Calculated properties

DFT (PBE) gives Pb8 S2 Se3 Te3 (No. 25) (+1% uniaxial strain along [001]) an E_strain of 0.386 meV per atom and an applied uniaxial stress (σ > 0 for tension) of 0.409 GPa.
DFT (PBE) predicts that Al1 Ga2 Mn1 (No. 225) (on the lattice of MnPt2Al) has a density of states N(E) averaged over approximately EF ± 0.2 eV of 0.719 states/eV per atom, a Fermi-surface average of vF of 4.939 10⁵ m/s, a spin polarization near the Fermi level of -42.54 % and a highest spin moment of any atom of 3.313 μB.
DFT (PBE) predicts that Nb1 V1 (No. 221) (remark: doubtful) has a highest spin moment of any atom of 0.235 μB.
GW (G0W0 from PBE) predicts that tetragonal BiOI (P4/nmm) has a calculated direct gap Eg,dir of 2.703 eV. Experiment gives BiOI (P4/nmm) a smallest direct gap of 1.94 eV (298 K, optical absorption).
RPBE gives Ga3 In1 O6 (No. 8) (remark: doubtful) a direction-averaged hole mass mh (harmonic mean) of 0.661 m_e.
DFT (PBE) predicts that TiTaO4 (Pmn21) has a density of states N(E) averaged over approximately EF ± 0.4 eV of 0.468 states/eV per atom, a spin polarization near the Fermi level of 36.72 % and a highest spin moment of any atom of 0.371 μB.
DFT (r2SCAN) predicts that AgNO3 (R-3c) (remark: doubtful) has an average electron effective mass of 3.63 m_e.
TPSS predicts that Cl1 Na1 O3 (No. 11) has a calculated direct gap Eg,dir of 5.400 eV.
DFT (PBEsol) predicts that orthorhombic tridymite (SiO2) (No. 20) has a mean atomic volume of 15.4 Å³/atom. When SiO2 (C2221) is measured, the volume is 15.08 Å³/atom (diffraction).
DFT (PBE) gives Sc2Ge2Te5 (P-3m1) (at 2 GPa) a direction-averaged hole mass mh (harmonic mean) of 0.455 m_e.
DFT (PBEsol) gives Cd1 Mg1 Se3 Zn1 (No. 156) a bulk modulus B of 54 GPa.
hybrid DFT (HSE06) gives Al1 Ga1 In2 N4 (No. 156) (at 3 GPa) a calculated direct gap Eg,dir of 1.583 eV.
SevenNet-0 (machine-learned potential) gives Co1 Ni1 Si2 Ta1 (No. 119) (remark: doubtful: it relaxed to a cell whose proportions differ from the given one's by over 8%) a formation energy of -0.53 eV per atom.
DFT (r2SCAN) gives Mn5FeSn2 (Amm2) (+1.2% biaxial strain in the (010) plane) a net spin moment of 2.24 μB/atom.
r2SCAN+rVV10 gives In1 Pd1 (No. 166) a mean atomic volume of 17.9 Å³/atom.
DFT (PBE) gives SrIn2Si2 (P4mm) (remark: doubtful) a density of states N(E) averaged over approximately EF ± 0.2 eV of 0.151 states/eV per atom.
DFT (PBEsol) predicts that alpha-NiS (No. 194) (remark: without LO-TO splitting) has an ω_max(Γ) of 291 cm^-1. Experiment gives NiS (R3m) a highest zone-centre phonon of 370 cm⁻¹ (Raman).
DFT (PBEsol) gives Cl1 Ga3 O4 (No. 123) a formation energy of -1.34 eV per atom.
HSE06@PBE gives an isolated sheet of S1 Sb2 Se1 Te1 (remark: doubtful) a CBM depth below vacuum of 3.95 eV.
PET-MAD-S 1.6 (machine-learned potential) gives Si2GeSn (R3m) (+0.8% uniaxial strain along [1-100]) (remark: without LO-TO splitting) an ω_max(Γ) of 388 cm^-1.
DFT (PBE) predicts that Ca1 In2 Se4 (No. 121) has a calculated density of 4.220 g/cm3, a ⟨dNN⟩ of 2.666 Å, a lattice constant a of 5.863 Å, a c of 13.41 Å and an average nearest-neighbor distance at the 4-coordinate Ca site of 2.868 Å.
GFN1-xTB (tight binding) gives Ga2 In3 N5 (No. 8) an isotropic shear modulus μ (Hill approximation) of 37.99 GPa, a polycrystalline Young's modulus (Hill) of 99.16 GPa, a Poisson's ratio νH in the Hill approximation of 0.305, a hardness (Vickers, empirical estimate) of 5.737 GPa, a polycrystalline P-wave velocity of 4.748 km/s and a S-wave velocity of the polycrystalline material of 2.515 km/s.
PBE0 predicts that K1 La1 O6 Zr2 (No. 38) has a calculated band gap of 5.56 eV.
LDA (VWN) gives Re1 Se1 Te1 (No. 187) a density of states N(E) averaged over approximately EF ± 0.2 eV of 0.983 states/eV per atom.
GFN1-xTB (tight binding) predicts that InAl3P4 (Amm2) has a mean atomic volume of 22.7 Å³/atom.
DFT (PBEsol) gives Co3 Ir3 Mo1 Ta1 (No. 38) (-1.5% biaxial strain in the (010) plane) a mean atomic volume of 12.9 Å³/atom.
PBEsol+U gives AgCrS2 (P-3m1) (on the lattice of NaCrS2) a net spin moment of 0.75 μB/atom.
DFT (r2SCAN) gives Hf3 Si4 Zr1 (No. 6) (at 2 GPa) a lattice constant a of 5.224 Å, a cell parameter along the b axis of 3.760 Å, a c of 6.868 Å, a calculated density of 9.096 g/cm3 and a ⟨dNN⟩ of 2.570 Å.
DFT (PBE) gives tetragonal rutile SnO2 a lowest zone-center optical phonon frequency (negative if imaginary) of 110.8 cm^-1.
PET-OMat-S (machine-learned potential) predicts that BaSrZrTiO6 (Pmmm) (at 2 GPa) has a mean atomic volume of 13.6 Å³/atom.
PET-OMat-S (machine-learned potential) gives Al2 Mn1 Re1 Sn2 (No. 115) a mean atomic volume of 18.4 Å³/atom.
TPSS predicts that Mo2 O3 S3 (No. 12) (at 7.5 GPa) has a density of states N(E) averaged over approximately EF ± 0.2 eV of 0.311 states/eV per atom.